Calculated properties

orthorhombic Ba2YTaF12 in C222, No. 21, under uniaxial strain of -2% in the [010] direction by DFT-PBEsol (remark: doubtful: the differences between the cells may be largely numerical noise or rounding) -> hole mass (harmonic mean over directions) 6.364 m_e
In2Al2NSb3 in R3m by DFT-r2SCAN -> calculated band gap 0.00 eV
Sn2Si3Ge5 in R3m by DFT-HSE06 (remark: doubtful: the step to a band edge, which was taken from another method's bands, may not hold here) -> calculated band gap 0.00 eV
ZrSe2 in P42/nmc by SCAN (remark: doubtful: it includes the strain energy of another functional's geometry) -> formation energy -1.26 eV/atom
orthorhombic BiSbSe3 in Immm, No. 71 by DFT-r2SCAN -> volume 27.6 Å³/atom
Mn6SnGe in P4/mmm, +1.5% uniaxial strain along [100] by DFT-PBE (remark: not the ground state) -> volume 13.3 Å³/atom
tetragonal Zr2CS2 in I4/mmm, No. 139 by r2SCAN+rVV10 -> density 4.122 g/cm³, mean distance to the nearest neighbour 2.400 Å, lattice constant a 4.396 Å, lattice constant c 10.78 Å, mean distance from the Zr site to its 2 nearest neighbours 2.198 Å
hexagonal NdRu3Si2 in P6/mmm, No. 191 by MACE-MPA-0 (machine-learned potential) -> formation energy -0.65 eV/atom
hexagonal AlBP2 in P-6m2, No. 187, at a pressure of 3 GPa by PBE+D3(BJ) -> lattice constant a 3.251 Å, lattice constant c 24.52 Å, density 2.952 g/cm³, mean distance to the nearest neighbour 2.098 Å, shortest distance from P to its first shell of neighbours 1.877 Å, longest distance from P to its first shell of neighbours 2.408 Å
monoclinic Li3Ni2SbO6 in C2/m, No. 12, lattice fixed to that of Li3Zn2SbO6 by DFT (LDA) -> magnetic moment 0.33 μB/atom
zinc-blende SiGe in F-43m by DFT-PBEsol -> shear modulus (Hill average) 56.30 GPa, Young's modulus (Hill average) 137.3 GPa, energy relative to the P-3m1 structure -4.36 meV/atom
Hf2Nb2VC5 in R3m, at 3 GPa by DFT-PBEsol -> change in volume -1.003 %
trigonal GaAlAsSb in P3m1, No. 156, under biaxial strain of -1.6% in the (0001) plane by DFT (LDA) -> calculated smallest direct gap 0.436 eV
rhombohedral BiAlO3 in R3m, No. 160, under biaxial strain of +3% in the (0001) plane by DFT-r2SCAN -> hole mass (harmonic mean over directions) 1.400 m_e, energy relative to the unstrained cell 22.06 meV/atom, mean in-plane stress, positive in tension 10.35 GPa
wurtzite GaN in P63mc, -2.4% uniaxial strain along [1-100] by optB88-vdW -> volume 11.7 Å³/atom [measured: unstrained GaN (P63mc): volume = 11.52 Å³/atom (diffraction)]
trigonal W2Mo2SSe7 in P3m1, No. 156, under biaxial strain of -1.6% in the (0001) plane by DFT (LDA) -> calculated smallest direct gap 1.011 eV